Formula, Space group, Case, Functional, Remark, Result, measured
Ni3CuIn2, #187, -, DFT (PBEsol), -, formation energy 0.0 eV per atom, -
fluorite-type lutetium dihydride, -, -, PET-OMat-S (machine-learned potential), -, lowest optical phonon at the zone centre (negative if imaginary) 980.0 cm⁻¹, -
cubic chromium nitride, -, -, WC, not the ground state, magnetic moment 1.0 μB per atom, -
ordered GeZr0.5Hf0.5O3, #25, -, r2SCAN meta-GGA, doubtful, hole mass (harmonic mean over directions) 0.724 m_e, -
ordered Ge0.5Si0.5O2, #65, constrained to the HfSiO4 lattice, DFT (PBE), -, lowest optical phonon at the zone centre (negative if imaginary) 58.56 cm⁻¹, -
Ge3C2, #44, -, rev-vdW-DF2, -, volume 14 Å³ per atom, -
ordered Mg0.75Cd0.25Ge0.5Si0.5N2, #1, -, HSE06@PBE, -, calculated smallest direct gap 4.104 eV, -
Li2TaNbO6, R-3, -, optB88-vdW, -, hole mass (harmonic mean over directions) 1.716 m_e, -
TiV2NbO8, #65, -1.5% (001) biaxial strain, DFT (PBE), -, magnetic moment 0.2 μB per atom, -
TiPt3SSe7, #6, uniaxially strained by +2.4% along [010], PBE+D3(BJ), -, volume 20 Å³ per atom, -
ordered Zr0.75Hf0.25O2, #25, -, revPBE, doubtful: it includes the strain energy of another functional's geometry, formation energy -3.3 eV per atom, -
GaAlNP, #26, -, DFT (PBEsol), -, formation energy -0.6 eV per atom, -
VTa2NbN4, #156, constrained to the ZrTa2NbN4 lattice, DFT (PBE), -, magnetic moment 0.0 μB per atom, -
Al4N2AsSb, #111, -, DFT (PBEsol), -, bulk modulus 101 GPa, -
Be4Zn4S7Se, P3m1, -, PET-OMat-S (machine-learned potential), -, formation energy -0.9 eV per atom, -
Ba2OsAlSe6, #225, -, DFT-LDA, doubtful: it includes the strain energy of another functional's geometry, formation energy -0.8 eV per atom, -
1T-RhTe2, P-3m1, -, PBE+D3(BJ), -, lattice constant a 3.910 Å; lattice constant c 5.265 Å; density 8.530 g/cm³; mean distance to the nearest neighbour 2.646 Å, "a = 3.92, c = 5.41 Å (CdI2 type, high-temperature), density 8.26 g/cm³ (X-ray density)"
nickel, #229, -, SevenNet-0 (machine-learned potential), -, volume 11 Å³ per atom, Ni (Fm-3m): volume 10.94 Å³/atom (diffraction)
CoPtCu, #156, -, DFT (PBEsol), doubtful: it includes the strain energy of another functional's geometry, formation energy 0.1 eV per atom, -
ordered Mg0.5Zn0.5Se, #156, "12% unlike-species pairs, P3m1 ordering", DFT-LDA, -, energy relative to the P3m1 order with 38% unlike pairs -4.057 meV/atom, -
CoCr2As2O10, #14, -, PBE+U, -, volume 12 Å³ per atom, -
Ga5AlSb6, #156, -, r2SCAN meta-GGA, -, volume 29 Å³ per atom, -
ordered InGa0.5Al0.5S3, #187, at 1 GPa, HSE06@PBE, -, calculated band gap 1.4 eV, -
NiAs-type magnesium selenide, -, -, PET-OMAD-S+D3(BJ) (machine-learned potential), -, energy relative to the rocksalt structure 8.33 meV/atom, -
GaInBN3, P3m1, -, r2SCAN meta-GGA, -, density 6.023 g/cm³; mean distance to the nearest neighbour 1.786 Å; lattice constant a 3.123 Å; lattice constant c 7.747 Å; mean distance from the In site to its 4 nearest neighbours 2.075 Å, -
LuIn2Ga, #123, -, RPBE, -, formation energy -0.3 eV per atom, -
ordered Cd0.5Zn0.5S0.2Te0.8, #8, -, Stillinger-Weber (force field), without LO-TO splitting, highest zone-center phonon 375 cm⁻¹, -
Ca2V12As4P3, #174, -, DFT (PBE), -, formation energy -0.6 eV per atom, -
YLaCl6, #174, +1% (0001) biaxial strain, DFT (PBE), -, "energy relative to the unstrained cell 0.492 meV/atom; mean in-plane stress, positive in tension 0.296 GPa", -
Pb2SnTiO6, #25, -, PBEsol+U, -, electron effective mass 0.52 electron masses, -
MgPbO2, #99, -, rev-vdW-DF2, -, electron effective mass 0.57 electron masses, -
MoSSe, #187, at 3 GPa, DFT-LDA, without LO-TO splitting, highest zone-center phonon 468 cm⁻¹, "MoSSe (Janus 2H-type monolayer, P3m1): highest zone-centre phonon 441 cm⁻¹ (monolayer, 298 K, Raman)"